DFT results

Ag2PbO2 (C2/c), -2% uniaxial strain along [100] by DFT-PBE => electron effective mass 0.56 m_e
orthorhombic CoVO₄ (Cmmm, no. 65), (100) biaxial strain, ε∥ = +2%, ε⊥ = 0 by DFT-PBE (remark: doubtful) => energy relative to the unstrained cell 12.48 meV/atom
monoclinic diantimony tritelluride (C2/c, no. 15) by r2SCAN+D3(BJ) => volume 31.3 Å³/atom [lab value: Sb2Te3 (R-3m): volume = 31.24 Å³/atom (diffraction)]
trigonal TiVS₄ (P3̄m1, no. 164) by DFT-PBE => magnetic moment 0.12 μB/atom
PbGeC2 (P-4m2) by DFT-r2SCAN => volume 14.9 Å³/atom
rhombohedral BeGeS₃ (R3m, no. 160), under biaxial strain of -0.8% in the (0001) plane by PBE+D3(BJ) => lattice constant a 3.395 Å, lattice constant c 27.56 Å, density 3.220 g/cm³, mean distance to the nearest neighbour 2.229 Å, shortest distance from S to its first shell of neighbours 1.960 Å, longest distance from S to its first shell of neighbours 2.409 Å
MoReS4, sheet, +1% biaxial strain in its plane by r2SCAN+SOC => density of states within about 0.2 eV of the Fermi level 0.517 states/eV per atom
Ge5Si3 (P3m1), -2.4% uniaxial strain along [11-20] by GFN1-xTB (tight binding) (remark: without LO-TO splitting) => highest zone-center phonon 443 cm-1